Simulation summary

| Compound | Symmetry | Case | Method | Remark | Result | experiment |
|---|---|---|---|---|---|---|
| trigonal Sn₂Ta₂S₇Se | P3m1 | +4.5% [112̄0]/[11̄00] shear strain | r²SCAN | - | density of states within about 0.4 eV of the Fermi level 0.299 states/eV per atom | - |
| tetragonal Sn₄Co₈CaSr | I422 | - | r²SCAN | - | density of states within about 0.4 eV of the Fermi level 0.756 states/eV per atom; spin polarisation near the Fermi level -52.14 %; largest spin moment on one atom 1.766 μB | - |
| Sc4ZrCd5 | P4/mmm | - | r2SCAN+D3(BJ) | - | formation energy -0.30 eV/atom | - |
| C6H9N3S2 | P21 | at 0.5 GPa | rVV10 | - | lattice constant a 5.984 Å; lattice constant b 7.101 Å; lattice constant c 10.24 Å; density 1.430 g/cm³; mean distance to the nearest neighbour 1.186 Å; shortest distance from C to its first shell of neighbours 1.084 Å | - |
| orthorhombic CuZr₃As | Cmcm | - | HSE06 | doubtful: it relaxed to a cell whose proportions differ from the given one's by over 8% | formation energy -0.50 eV/atom | - |
| InSeO3F | P-1 | - | MN15 | - | onset of strong absorption (10 per μm) 7.656 eV; reflectance at 589 nm 7.159 %; refractive index at 589 nm 1.731; extinction coefficient at 589 nm 0.000; refractive index at 193 nm 1.991; extinction coefficient at 193 nm 0.000 | - |
| Ag2GeSTe2 | Cmc21 | - | B1WC | - | onset of strong absorption (10 per μm) 1.352 eV; reflectance at 589 nm 30.24 %; refractive index at 589 nm 3.062; extinction coefficient at 589 nm 1.028; refractive index at 193 nm 1.852; extinction coefficient at 193 nm 1.837 | - |
| Cu6In2SnSb | Pmm2 | - | r²SCAN | - | density of states within about 0.2 eV of the Fermi level 0.294 states/eV per atom | - |
| orthorhombic Zn₃Au₅PdMg₃ | Imm2 | [100] axis strained by +1.5%, remaining dimensions unchanged | LDA | - | density of states within about 0.4 eV of the Fermi level 0.258 states/eV per atom | - |
| trigonal Ga₂Pt₂ScAg | P3̄m1 | - | PET-MAD-S 1.6 (machine-learned potential) | - | elastic constant C44 40.69 GPa; Poisson's ratio (Hill average) 0.346; longitudinal speed of sound in a polycrystal 4.099 km/s; transverse speed of sound in a polycrystal 1.990 km/s; elastic Debye temperature 262.4 K | - |
| Ni2ZrSnO6 | R3 | spins ferromagnetic | HLE17 | - | magnetic moment 0.40 μB/atom | - |
| trigonal In₃Pd₂ | P3̄m1 | - | CHGNet 0.3.0 (machine-learned potential) | - | volume 20.8 Å³/atom | - |
| orthorhombic copper molybdate | Cmcm | - | HLE16 | - | magnetic moment 0.17 μB/atom | - |
| rhombohedral SnSSe | R3m | with the lattice vectors of WSSe | rVV10 | - | density of states within about 0.2 eV of the Fermi level 0.461 states/eV per atom | - |
| rhombohedral Zn₂Rh₃ | R3̄m | - | MACE-MPA-0 (machine-learned potential) | - | shear modulus (Hill average) 56.38 GPa; Young's modulus (Hill average) 148.5 GPa; elastic constant C11 259.4 GPa; elastic constant C12 98.25 GPa; elastic constant C13 82.14 GPa; elastic constant C33 192.2 GPa | - |
| cubic barium bismuthate | Pm3̄m | under 1.5 GPa pressure | r²SCAN | doubtful: the cells may differ in a second way, such as a distortion that only some of them made, so their differences needn't come from the stated change | density of states within about 0.4 eV of the Fermi level 0.131 states/eV per atom | - |
| rhombohedral Al₄InAs₄Sb | R3m | - | HSE06 | - | formation energy -0.48 eV/atom | - |
| tetragonal Al₃Mn₂Ir | P4/mmm | - | optPBE-vdW | - | density of states within about 0.2 eV of the Fermi level 0.707 states/eV per atom; spin polarisation near the Fermi level -75.09 %; largest spin moment on one atom 1.808 μB; magnetocrystalline anisotropy (positive for an easy axis) 0.057 meV/atom; magnetocrystalline anisotropy per volume (positive for an easy axis) 0.692 MJ/m³; orbital moment of the most magnetic element 0.045 μB | - |
| RaCrS2 | P4/nmm | spins ferromagnetic | v2-sregTM | - | magnetic moment 1.00 μB/atom | - |
| orthorhombic Ta₅PbGe₆ | Cmmm | - | r²SCAN | - | formation energy 0.15 eV/atom | - |
| hexagonal Ni₃W₄ | P6/mmm | - | r²SCAN | - | density of states within about 0.2 eV of the Fermi level 1.112 states/eV per atom; shear modulus (Hill average) 61.80 GPa; Young's modulus (Hill average) 173.4 GPa; elastic constant C11 383.4 GPa; elastic constant C12 353.6 GPa; elastic constant C13 149.2 GPa | - |
| tetragonal CdPt₂Mn | P4/mmm | - | LDA | - | volume 14.8 Å³/atom | - |
| tetragonal beta-bismuth oxide | - | - | PBEsol | - | volume 16.8 Å³/atom | volume = 16.88 Å³/atom (diffraction) |
| CaSeO3 | P21/c | - | PBEsol | - | volume 14.0 Å³/atom | - |